First-principles data

Compound & Symmetry & Case & Theory & Result & lab value \\
\hline
ordered Ga0.5Al0.5Sb & Pmc21 & - & DFT-PBEsol & length of lattice vector a 4.328 angstrom; b-axis length 7.494 angstrom; c 7.129 angstrom & - \\
Y2Pd2Pb & P4/mbm & - & DFT (r2SCAN) & length of lattice vector a 7.786 angstrom; c 3.713 angstrom; crystallographic density Dx 8.821 g/cc; avg. NN distance rNN 2.874 angstrom; minimum distance between any two atoms 2.751 angstrom & a = 7.726, c = 3.678 Å (diffraction) \\
Ag2O & Cmme & Ni substituting for Ag (site 1 of 2), under +1.6% of biaxial strain in the (110) plane, 1 in 16 & DFT-PBEsol & length of lattice vector a 6.310 angstrom; b-axis length 6.758 angstrom; c 4.794 angstrom; average distance from the impurity site to the 2 nearest atoms 1.775 angstrom; relative change in volume per atom -2.661 % & - \\
tetradymite-type Sb2SeTe2 & - & - & PBE+D3(BJ) & length of lattice vector a 4.188 angstrom; c 29.31 angstrom; crystallographic density Dx 6.464 g/cc; avg. NN distance rNN 2.987 angstrom; mean interlayer d-spacing 9.770 angstrom & a = 4.178, c = 29.896 Å (rhombohedral tetradymite, 300 K, hexagonal setting, powder XRD) \\